Formula	Space group	System	Functional	Remark	Result	expt.
(110) CuPtCo surface	P4mm	7.6 Å thick layer	r2SCAN+rVV10	-	DOS within ~0.2 eV of EF 0.656 states/eV per atom; DOS spin polarization near EF -39.29 %; largest local magnetic moment (spin contribution) 2.151 Bohr magnetons	-
GaInSeTe	P3m1	2D sheet, layer number N = 1	HISS	-	calculated band gap 1.47 eV	-
K2NiF4-type strontium orthotitanate	-	cerium at the strontium position (Ce(Sr)), substitution level 1/10	PBEsol	doubtful	total spin magnetic moment of the cell 0.875 Bohr magnetons; largest local magnetic moment (spin contribution) 0.741 Bohr magnetons	-
(110) TiHfSi4 surface	F222	4.2 Å thick layer	PET-OMAD-S (machine-learned potential)	-	surface energy per unit area 2.11 J/m²	-
MgScNi	P31m	Co substituting for Ni (9-fold site), 1 in 9	SevenNet-0 (machine-learned potential)	doubtful: it relaxed to a cell whose proportions differ from the given one's by over 8%	energy of substitution 0.45 eV	-
Zr2TiN	P63/mmc	(11-20) surface, 7.9 Å film	HSE06	-	DOS within ~0.2 eV of EF 0.648 states/eV per atom	-
gallium antimonide (GaSb)	Cmc21	-	HISS	-	calculated band gap 0.92 eV	GaSb (zinc blende, F-43m): band gap = 0.81 eV (0 K, temperature-dependent photoluminescence)
barium thioaluminate (BaAl2S4)	P4/nbm	-	HISS+SOC	-	calculated band gap 5.40 eV	BaAl2S4 (cubic, Pa-3): band gap = 4.1 eV
ZnCdMgS3	P63mc	-	HSE06	-	calculated Eg^dir 2.822 eV; direction-averaged hole mass mh (harmonic mean) 0.655 mₑ	-
HfCo2Al5	I4/mmm	Mn substituting for Co, 1 in 8	PBEsol	-	energy of substitution 1.06 eV	-
MgGeSbAs	I212121	-	mBEEF	doubtful: it includes the strain energy of another functional's geometry	energy of mixing ΔE_mix (reference states: MgGeAs2 and MgGeSb2, both in space group I-42d) 26.17 meV per atom	-
Sn3NiPd2Sc3	P31m	antimony at the tin position (Sb(Sn)), substitution level 1/9	LDA	-	DOS within ~0.4 eV of EF 0.434 states/eV per atom	-
(11-20) Zn2LaAs2 surface	P-3m1	8.5 Å thick layer	r2SCAN	-	electron work function 3.40 eV	-
Pd2F5	P-1	sulfur at the fluorine position (S(F)) (site 2 of 3), substitution level 1/20	SevenNet-l3i5 (machine-learned potential)	-	energy of substitution 1.84 eV	-
(100) Fe2MnB surface	I-4	8.3 Å thick layer	r2SCAN	-	surface energy per unit area 2.53 J/m²	-
gallium vanadate (GaVO4)	P2/c	-	PBEsol	doubtful	direction-averaged hole mass mh (harmonic mean) 1.026 mₑ	-
Ti3Co2Au3	P-62m	Cu substituting for Au, 1 in 9	BEEF-vdW	doubtful: it includes the strain energy of another functional's geometry	energy of substitution 0.34 eV	-
(101) Al4AuPd surface	P4/mmm	13.7 Å thick layer	PBEsol	-	DOS within ~0.2 eV of EF 0.432 states/eV per atom	-
linzhiite (iron disilicide)	-	ruthenium at the iron position (Ru(Fe)), substitution level 1/8	LDA	-	DOS within ~0.4 eV of EF 0.397 states/eV per atom	-
Ta2Pd3	I4/mmm	-	r2SCAN	-	DOS within ~0.4 eV of EF 0.654 states/eV per atom	-
Pd4La2Ge3Si	P-4m2	silver at the palladium position (Ag(Pd)) (site 1 of 3), substitution level 1/16	HISS	-	DOS within ~0.4 eV of EF 0.365 states/eV per atom	-
(10-10) PrLi3Sb2 surface	P-3m1	3.9 Å thick layer	MGGAC	-	IP 2.94 eV	-
(10-11) hcp silver surface	-	4.4 Å thick layer	HSE06	doubtful: it includes the strain energy of another functional's geometry	surface energy per unit area 0.83 J/m²	Ag (Fm-3m): mean surface energy = 1.14 J/m²
Mg9In2Sn	P4/mmm	Cd substituting for Mg (site 1 of 4), 1 in 36	PET-OMat-S (machine-learned potential)	-	energy of substitution 0.04 eV	-
L12 SnPt3	-	silver at the platinum position (Ag(Pt)), substitution level 1/24	LDA	-	DOS within ~0.4 eV of EF 0.295 states/eV per atom	-
SnHfLi4Na4O8	P-1	-	HSE12	doubtful: it includes the strain energy of another functional's geometry	energy of mixing ΔE_mix (reference states: Na2Li2HfO4 and Na2Li2SnO4, both in space group C2/m) 7.118 meV per atom	-
(110) Pt2La3Ca surface	Pmc21	13.0 Å thick layer	HSE06	doubtful: it includes the strain energy of another functional's geometry	surface energy per unit area 0.77 J/m²	-
Ni2Pt2CoMn	P2/m	-	SevenNet-0 (machine-learned potential)	without LO-TO splitting	maximum zone-center phonon frequency (no LO-TO splitting) 267 cm⁻¹	-
(100) CoCu2Sr2O2S2 surface	I4/mmm	5.7 Å thick layer	HSE12	doubtful: it includes the strain energy of another functional's geometry	surface energy per unit area 0.75 J/m²	-
W2Ta2Zr3HfSi4	Pm	-	r2SCAN	-	mean separation ⟨d⟩ between hafnium and its 4 closest neighbors 2.767 angstrom; mean separation ⟨d⟩ between zirconium and its 4 closest neighbors 2.761 angstrom	-
(010) AlPd2Sr surface	Pmmn	3.4 Å thick layer	PBEsol	-	electron work function 4.23 eV	-
Ba2Au3Cu	Fmmm	-	r2SCAN+SOC	-	DOS within ~0.4 eV of EF 0.408 states/eV per atom	-